Calculated properties

Calculations on Ni$_2$Ag$_2$W [C2/m, No. 12] (-2% (001) biaxial strain) with r2SCAN yield a longest center-to-vertex distance in the W coordination polyhedron of 3.206 Å.

Calculations on CuHgF5 [C2/m] with SevenNet-0 (machine-learned potential) yield a V/N of 14.5 Å^3/atom.

With rev-vdW-DF2, we obtain for InPd$_3$Ag$_3$Sb [Imm2, No. 44] (+2.4% (010) biaxial strain) a density of states within about 0.2 eV of the Fermi energy of 0.382 states/eV per atom.

With r2SCAN, we obtain for HfSiGe2O8 [P-1] (P-1 order with 50% unlike pairs) a hole effective mass (harmonic mean over directions) of 1.547 m0 and an E$_{rel}$ (reference: C2/m ordering, 67% unlike pairs) of 17.99 meV atom⁻¹.

With LDA+U, we obtain for SnTiLi$_8$O$_8$ [Amm2, No. 38] (remark: doubtful) a hole effective mass (harmonic mean over directions) of 1.971 m0.

With HSE06, we obtain for WAs [P4/nmm, No. 129] (at the lattice parameters of WSi) a theoretical band gap of 0.00 eV.

With PBEsol, we obtain for WNbCr$_2$N$_4$ [P3m1, No. 156] a density of states within about 0.2 eV of the Fermi energy of 0.430 states/eV per atom.

Experiment gives AlH3 (Pnnm) a volume of 9.52 Å³/atom (293 K, diffraction). Calculations on AlH3 [R-3c] with vdW-DF-C09 yield a V/N of 8.2 Å^3/atom.

With LDA, we obtain for Rb2PdO2 [Immm] a V/N of 16.7 Å^3/atom.

Calculations on ScGe$_2$BiS$_5$ [R3m, No. 160] with r²SCAN+rVV10 yield a V/N of 22.8 Å^3/atom.

With PBEsol, we obtain for PtI2Br [C2/c] (+1% biaxial strain in the (001) plane) a V/N of 31.2 Å^3/atom.

Calculations on MoCu$_2$I$_6$ [R$\bar{3}$, No. 148] with LDA yield a density of states within about 0.2 eV of the Fermi energy of 0.536 states/eV per atom, a spin polarization near E$_F$ of 93.48 % and a maximum site-projected spin moment of 1.751 μB.